Calculated properties

Formula; Case; Method; G_H [GPa]; Young's modulus (Voigt–Reuss–Hill average) [GPa]; C11 [GPa]; C12 [GPa]; C44 [GPa]; lab value
cubic tantalum carbide; under 3 GPa pressure; SevenNet-0 (machine-learned potential); 129.8; 344.2; 641.9; 172.2; 85.37; "TaC (B1, Fm-3m) at ambient pressure: C11 595 GPa (single crystal, ultrasonics), C12 150 GPa (single crystal, neutron data), C44 153 GPa (single crystal, ultrasonics); TaC (Fm-3m) at ambient pressure: shear modulus 216 GPa (room-temperature experiment of Brown et al. 1966), Young's modulus 579 GPa"